Simulation summary

| Formula | Symmetry | System | observed | Method | Volume per atom [Å^3/atom] |
|---|---|---|---|---|---|
| rhombohedral Zn3TeO6 | R3 | - | Zn3TeO6 (C2/c): volume = 11.32 Å³/atom (293 K, diffraction) | GGA-PBEsol | 11 |
| InGaPSb | P3m1 | +1.2% biaxial strain in the (0001) plane | - | GGA-PBE | 29 |
| Mg2Cd2Se3Te | Cm | +2.4% biaxial strain in the (001) plane | - | GGA-PBE | 31 |
| trigonal InGaAlN3 (indium gallium aluminum nitride) | P3m1 | - | - | GGA-PBEsol | 12 |
| cubic Hg2O (mercury oxide) | Pn-3m | pressurized to 1 GPa | - | r2SCAN meta-GGA | 23 |
| trigonal MoPt2Ni2Si4 (molybdenum platinum nickel silicide) | P3m1 | - | - | GGA-PBE | 15 |
| rhombohedral PbLa2TiO6 (lead lanthanum titanium oxide) | R-3 | pressurized to 3 GPa | - | PET-MAD-S 1.6+D3(BJ) (machine-learned potential) | 14 |
| VTiSi2 | Pmmm | - | - | PET-OMat-S (machine-learned potential) | 14 |
| trigonal Te | - | ε_biax = -0.5% in the (0001) plane | unstrained Te (P3221): volume = 33.77 Å³/atom (diffraction) | GGA-PBEsol | 32 |
| orthorhombic In4NAs3 | Cmmm | - | - | DFT-LDA | 20 |
| orthorhombic PdIr3GeSi | Pmma | pressurized to 9 GPa | - | PET-OMAD-S (machine-learned potential) | 14 |
| rhombohedral Tl4AsF | R-3m | - | - | SevenNet-0 (machine-learned potential) | 29 |
| tetragonal BaCoFeAs2 (barium cobalt iron arsenide) | I-4m2 | ε_biax = -1% in the (001) plane | - | GGA-PBE | 20 |
| tetragonal Zr5CoSb9 (zirconium cobalt antimonide) | P4/n | - | - | GGA-PBE | 23 |
| tetragonal WSi2 | I4/mmm | - | volume = 13.48 Å³/atom (diffraction) | MACE-MPA-0 (machine-learned potential) | 14 |
| AlN (aluminum nitride) | - | - | volume = 10.43 Å³/atom (diffraction) | GGA-PBE | 11 |
| trigonal In3B3P5As | P3m1 | +2% [0001] uniaxial strain | - | GGA-PBE | 19 |
| rutile TiO2 | P42/mnm | ε_biax = -2% in the (001) plane | unstrained TiO2 (P42/mnm): volume = 10.41 Å³/atom (diffraction) | GFN1-xTB (tight binding) | 9 |
| La2PbHfO6 | R-3 | at 6 GPa | - | PET-OMat-S (machine-learned potential) | 16 |
| cubic HfRh3 intermetallic | Pm-3m | pressurized to 4 GPa | HfRh3 (Pm-3m) at ambient pressure: volume = 14.96 Å³/atom (diffraction) | PET-MAD-S 1.6 (machine-learned potential) | 15 |
| rhombohedral NaScPBr | R3m | - | - | GGA-PBE | 24 |
| rhombohedral BaHgF4 (barium mercury fluoride) | R-3m | - | - | PET-OMat-S (machine-learned potential) | 18 |
| hexagonal AgAu4Pd intermetallic | P-6m2 | - | - | GGA-PBE | 18 |
| PtNiGe | Pm | -0.8% biaxial strain in the (010) plane | - | GGA-PBE | 14 |